Simulation summary

GaInCdSe₂Te₂ (space group C2), +1.2% uniaxial strain along [001]
functional: DFT-PBEsol
volume: 30.3 Å3/atom

Sn₂S₂SeTe (space group P3m1), +0.5% uniaxial strain along [1-100]
functional: r²SCAN+D3(BJ)
theoretical band gap Eg: 0.00 eV

ZnNiPtAl (space group I-4m2)
functional: hybrid DFT (HSE06)
electronic density of states near the Fermi level (within about 0.2 eV): 0.215 states/eV per atom
average band velocity magnitude at EF: 10.52 10⁵ m/s

Cu₃Rb₂KAs₂ (space group R-3m)
functional: HISS
bulk modulus B0: 23 GPa

ZnHg₂CdTe₂S₂ (space group Cm)
functional: DFT (r2SCAN)
density ρ: 6.530 g/cc
average nearest-neighbour interatomic distance: 2.540 Å
lattice constant a: 14.49 Å
lattice parameter b: 4.300 Å
unit-cell edge length c: 7.458 Å
β (conventional cell): 100.6 °

Al₇As₄Sb₃ (space group R3m)
functional: DFT (LDA)
theoretical band gap Eg: 0.46 eV
expt.: Al7As4Sb3 (alloy, F-43m): band gap 1.64 eV (film, photocurrent spectrum)

InAg (space group P-1)
functional: DFT-PBEsol
theoretical band gap Eg: 0.00 eV

Pt4Pd (space group R-3m)
functional: PET-OMAD-S (machine-learned potential)
formation energy per atom: -0.02 eV per atom

PdSe₂F (space group C222₁), +3% uniaxial strain along [100], other dimensions held
functional: DFT (LDA)
electronic density of states near the Fermi level (within about 0.2 eV): 0.528 states/eV per atom

Ta₆TeS₃ (space group Amm2)
functional: r²SCAN+D3(BJ)
remark: doubtful
ΔH_mix relative to Ta₃Te₂ (I4/mmm) and Ta₃S₂ (I4/mmm): 0.795 meV atom⁻¹

NbAlMg₂O₆ (space group R3)
functional: DFT-PBEsol
volume: 10.1 Å3/atom

NiAs-type ScTe (space group P6₃/mmc)
functional: DFT (LDA)
formation energy per atom: -1.28 eV per atom

Au₂RhSc (space group P4/mmm)
functional: hybrid DFT (HSE06)
electronic density of states near the Fermi level (within about 0.2 eV): 0.142 states/eV per atom

PbSe₂ (space group Pnnm)
functional: SG4
formation energy per atom: -0.22 eV per atom

Zr3RhAl3Sn2 (space group P-62m)
functional: hybrid DFT (HSE06)
theoretical band gap Eg: 0.00 eV

RhAgIr₂Ba₂B₄ (space group C222)
functional: SCAN+rVV10
electronic density of states near the Fermi level (within about 0.2 eV): 0.383 states/eV per atom

InAgRb₂I₄ (space group P2/m)
functional: DFT (r2SCAN)
remark: without LO-TO splitting
ω_max(Γ): 100 cm⁻¹

Al₅P₃As₂ (space group Cm), at 2 GPa
functional: DFT (r2SCAN)
minimum optical phonon frequency ω_min at the Γ point (imaginary modes negative): 92.89 cm⁻¹
mean electronic dielectric constant ε∞: 7.640
directionally averaged long-wavelength refractive index: 2.764

Al₃N₂Sb (space group I-4m2)
functional: hybrid DFT (HSE06)
electronic density of states near the Fermi level (within about 0.2 eV): 0.289 states/eV per atom

SrMg2Au (space group Cmcm)
functional: DFT (r2SCAN)
formation energy per atom: -0.50 eV per atom

A15 SnV₃
functional: DFT (r2SCAN)
electronic density of states near the Fermi level (within about 0.2 eV): 1.425 states/eV per atom

MnFeSn2 (space group Fm-3m)
functional: HSE12s
electronic density of states near the Fermi level (within about 0.2 eV): 0.408 states/eV per atom
spin polarization around the Fermi energy: -13.36 %
maximum local spin moment: 4.676 μ_B

Pt₄Zr₃As₄ (space group I-42m)
functional: DFT (r2SCAN)
volume: 20.8 Å3/atom

AlNaS₂ (space group R3m)
functional: DFT (r2SCAN)
lattice thermal conductivity at room temperature, averaged over x, y and z: 6.013 W m-1 K-1
in-plane (⊥ c) lattice thermal conductivity at room temperature: 7.566 W m-1 K-1
c-axis component of the lattice thermal conductivity tensor at room temperature: 2.906 W m-1 K-1
directionally averaged lattice thermal conductivity at room temperature without isotope scattering: 6.038 W m-1 K-1